- L12 PdCo₃: EAM (force field) bulk modulus B_0 174 GPa
- Hg₃S₂Se (Cm): MACE-MPA-0 (machine-learned potential) bulk modulus B_0 45 GPa
- Ge (germanium) (Ia-3): GFN1-xTB (tight binding) bulk modulus B_0 63 GPa [experiment: Ge (diamond cubic, Fd-3m): bulk modulus = 77 GPa]
- CsCl-type RuSi (Pm-3m): GGA-PBE bulk modulus B_0 254 GPa
- Pt₄Bi₇Sb (R3): PET-MAD-S 1.6 (machine-learned potential) bulk modulus B_0 92 GPa
- In₅AlN₆ (P3m1): GFN1-xTB (tight binding) bulk modulus B_0 79 GPa
- LuScAl₂O₆ (Fm-3m): MACE-MPA-0 (machine-learned potential) bulk modulus B_0 208 GPa
- RuNi₃Si₂ (P-3m1): SevenNet-0 (machine-learned potential) bulk modulus B_0 217 GPa
- MnCdZn2O4 (P3m1): PET-OMat-S (machine-learned potential) bulk modulus B_0 108 GPa
- BiInSe₂Te (R3m): PET-OMAD-S+D3(BJ) (machine-learned potential) bulk modulus B_0 54 GPa
- SnSiO₄ (P-42₁m): MACE-MPA-0 (machine-learned potential) bulk modulus B_0 210 GPa
- SnH₂ (Fm-3m): PET-MAD-S 1.6 (machine-learned potential) bulk modulus B_0 52 GPa
- FeCoAl₂ (Fm-3m): MACE-MPA-0 (machine-learned potential) bulk modulus B_0 179 GPa
- CsGaF₄ (I-4m2): PET-MAD-S 1.6 (machine-learned potential) bulk modulus B_0 20 GPa
- SnSiSe₄ (I-4): MACE-MPA-0 (machine-learned potential) bulk modulus B_0 15 GPa
- AlN (Fm-3m), at 10 GPa: PBEsol+D3(BJ) bulk modulus B_0 314 GPa [experiment: AlN (rock-salt, Fm-3m): bulk modulus = 221 GPa (high-pressure phase, zero-pressure value, energy-dispersive XRD)]
- NbW2Mo2Si10 (Fmmm): PET-OMAD-S (machine-learned potential) bulk modulus B_0 198 GPa
- BaSnSO₆ (F-43m): MACE-MPA-0 (machine-learned potential) bulk modulus B_0 120 GPa
- HfSn₂GeO₈ (Cmm2): MACE-MPA-0 (machine-learned potential) bulk modulus B_0 187 GPa
- Ca₂TiCrO₆ (P4/mmm): PET-OMat-S (machine-learned potential) bulk modulus B_0 169 GPa
- Cd₄Se₃Te (Pmm2): GGA-PBEsol bulk modulus B_0 49 GPa
- bcc potassium: optB88-vdW bulk modulus B_0 5 GPa [experiment: bulk modulus = 3.3 GPa (bcc)]
- α-lithium aluminate (R-3m): SevenNet-l3i5 (machine-learned potential) bulk modulus B_0 141 GPa
- MgGeN₂ (magnesium germanium nitride) (P3m1): GGA-PBE bulk modulus B_0 127 GPa
- YAlN₂ (C2/m): PET-MAD-S 1.6 (machine-learned potential) bulk modulus B_0 134 GPa
- Hg₆S₅Se (P3m1): PET-MAD-S 1.6 (machine-learned potential) bulk modulus B_0 52 GPa
- MnCo₃Ni (R3m): MEAM (force field) bulk modulus B_0 187 GPa
- Ba2BeO3 (Cmce): MACE-MPA-0 (machine-learned potential) bulk modulus B_0 80 GPa
- LuH₂ (lutetium dihydride) (Fm-3m), on the lattice of LaH2: PET-OMat-S (machine-learned potential) bulk modulus B_0 19 GPa
- Ga2Al3As5 (R3m): GFN1-xTB (tight binding) bulk modulus B_0 63 GPa
- kappa-AlCo₃C (Pm-3m): MACE-MPA-0 (machine-learned potential) bulk modulus B_0 217 GPa
- PbCl₂ (lead chloride) (P4₂/mnm), on the lattice of PbBr2: GGA-PBEsol bulk modulus B_0 14 GPa [experiment: unstrained PbCl2 (Pnma): bulk modulus = 34 GPa]